Computed values

[r2SCAN] Mo3Sb7 (space group Im-3m), -1% uniaxial strain along [001]: cell volume per atom = 22.2 Å^3/atom
[r2SCAN] TaIr3Al2 (space group P4/mmm): elastic tensor component C33 = 430.4 GPa, elastic tensor component C44 = 159.5 GPa, isotropic Poisson ratio (VRH) = 0.274, longitudinal wave velocity of the polycrystalline aggregate = 5.411 km s⁻¹, transverse wave speed c_T in a polycrystalline solid = 3.021 km s⁻¹, elastic Debye temperature θ_D = 413.2 K
[SevenNet-0 (machine-learned potential)] Mg2LiAlTe4 (space group I-42m): arithmetic mean of the Voigt and Reuss shear moduli = 12.27 GPa, Hill-averaged Young's modulus = 32.39 GPa, elastic tensor component C11 = 40.18 GPa, elastic tensor component C12 = 22.03 GPa, elastic tensor component C13 = 26.04 GPa, elastic tensor component C33 = 43.13 GPa
[Stillinger-Weber (force field)] CdS (cadmium monosulfide) (space group R3m), pressurized to 6 GPa: cell volume per atom = 22.8 Å^3/atom [experimental value: CdS (F-43m) at ambient pressure: volume 24.81 Å³/atom (diffraction)]
[PBEsol] ScSeF (space group C2/m) (remark: doubtful: it includes the strain energy of another functional's geometry): heat of formation = -2.60 eV atom⁻¹
[PBEsol] Hf5TaSiC3 (space group P3m1): density of states within about 0.2 eV of the Fermi energy = 0.477 states/eV per atom
[PBEsol] BaLuAgS3 (space group Cmcm), +1% biaxial strain in the (001) plane: hole effective mass (harmonic mean over directions) = 0.515 m_e
[r2SCAN+rVV10] YGaI2Cl2 (space group P-1), (001) biaxial strain, ε_∥ = +2%, ε_⊥ = 0 (remark: doubtful): electron band mass = 1.42 m_e
[LDA] ScRhIn5 (space group P4/mmm): density of states within about 0.2 eV of the Fermi energy = 0.350 states/eV per atom
[mTASK] K4Na2PBi (space group P-6m2): theoretical bandgap energy = 2.54 eV
[r2SCAN] C14H8Se2 (space group P2_1/c) (remark: doubtful): hole effective mass (harmonic mean over directions) = 3.412 m_e
[HSE06] LuAg5 (space group C2/m): heat of formation = -0.11 eV atom⁻¹
[rVV10] C11H15AuCl2N2O2 (space group P1) (remark: doubtful: the cell isn't fully relaxed): cell volume per atom = 9.9 Å^3/atom [experimental value: volume 10.55 Å³/atom (296 K, diffraction)]
[r2SCAN] Ni3Sb2 (space group Ibam), biaxially strained by +2% in the (001) plane: maximum first-shell bond length around nickel = 3.178 angstrom, ε_zz (z normal to the (001) plane) = -1.573 %
[HSE06+D3] 4H-gallium monoselenide: theoretical lowest direct band-gap energy E_dir = 1.929 eV [experimental value: GaSe (P63mc): band gap 3.5 eV (film, 1 layer, 77 K, scanning tunnelling spectroscopy)]
[MS1] Ir3Rh3Pt2Al8 (space group Fmm2), Fmm2-type order, 57% pairs of dissimilar atoms: theoretical bandgap energy = 0.00 eV
[EAM (force field)] CoPd2Ni2 (space group I4mm): elastic tensor component C44 = 82.83 GPa, isotropic Poisson ratio (VRH) = 0.351, longitudinal wave velocity of the polycrystalline aggregate = 4.764 km s⁻¹, transverse wave speed c_T in a polycrystalline solid = 2.282 km s⁻¹, elastic Debye temperature θ_D = 327.2 K
[EAM (force field)] ZrMo3 (space group Fm-3m): longitudinal wave velocity of the polycrystalline aggregate = 6.192 km s⁻¹, transverse wave speed c_T in a polycrystalline solid = 3.154 km s⁻¹, elastic Debye temperature θ_D = 410.2 K
[HSE06] BaAu3Cu2 (space group P6/mmm), with the lattice vectors of BaPt3Cu2: theoretical bandgap energy = 0.00 eV
[r2SCAN] Ta2Se3 (space group P2_1/m), biaxially strained by -3% in the (001) plane: maximum first-shell bond length around selenium = 2.920 angstrom, ε_zz (z normal to the (001) plane) = 2.294 %
[r2SCAN] ZrNi8 (space group I4/mmm): density of states within about 0.2 eV of the Fermi energy = 0.976 states/eV per atom, near-E_F spin polarization = -68.32 %, maximum site-projected spin moment = 0.505 Bohr magnetons
[LDA] Sc2Ag (space group I4/mmm): density of states within about 0.2 eV of the Fermi energy = 1.935 states/eV per atom, avg. Fermi velocity v_F = 1.916 10⁵ m/s
[PBEsol] Sc6Ru4FeCo (space group P4/mmm), +3% axial strain in the [100] direction: density of states within about 0.4 eV of the Fermi energy = 0.899 states/eV per atom, near-E_F spin polarization = -19.97 %, maximum site-projected spin moment = 1.834 Bohr magnetons, uniaxial stress (tension positive) = 5.050 GPa
[r2SCAN] La2PtAu (space group Pmc2_1): calculated density = 10.55 g/cm^3, mean NN distance = 3.053 angstrom, unit-cell parameter a = 4.759 angstrom, cell parameter along the b axis = 5.871 angstrom, c-axis lattice parameter = 7.544 angstrom, mean distance d_avg of the 9 nearest atoms from the Au site = 3.143 angstrom
[PBEsol] CaMg2CdTe3Se (space group C2/m): cell volume per atom = 26.4 Å^3/atom
[SOGGA] ordered Hg0.8Zn0.2Se0.2Te0.8 (space group I-4m2): cell volume per atom = 31.6 Å^3/atom
[PET-OMat-S (machine-learned potential)] BaGa2Te4 (space group Cccm): bulk modulus K = 18 GPa
[r2SCAN] WAs2 (tungsten diarsenide) (space group Pa-3): heat of formation = 0.57 eV atom⁻¹
[HSE06] ordered Zr0.75Ti0.25O2 (space group P-43m), biaxially strained by -1.2% in the (001) plane: calculated density = 5.838 g/cm^3, mean NN distance = 1.982 angstrom, shortest Zr–neighbor distance in the first coordination shell = 2.074 angstrom, maximum first-shell bond length around zirconium = 2.334 angstrom, ε_zz (z normal to the (001) plane) = 0.911 %
[HSE06] Ga3Al3Sb2PAs3 (space group Cm): unit-cell parameter a = 7.091 angstrom, cell parameter along the b axis = 12.29 angstrom, c-axis lattice parameter = 7.093 angstrom, calculated density = 4.496 g/cm^3, mean NN distance = 2.454 angstrom, lattice angle β of the conventional cell = 109.4 degrees
[PBEsol] Cs2CrClBr5 (space group I4mm): cell volume per atom = 31.6 Å^3/atom
[PET-OMat-S (machine-learned potential)] Rh2Sn3Pb (space group Fmm2): arithmetic mean of the Voigt and Reuss shear moduli = 39.88 GPa, Hill-averaged Young's modulus = 105.4 GPa, isotropic Poisson ratio (VRH) = 0.322, longitudinal wave velocity of the polycrystalline aggregate = 3.857 km s⁻¹, transverse wave speed c_T in a polycrystalline solid = 1.978 km s⁻¹, elastic Debye temperature θ_D = 239.5 K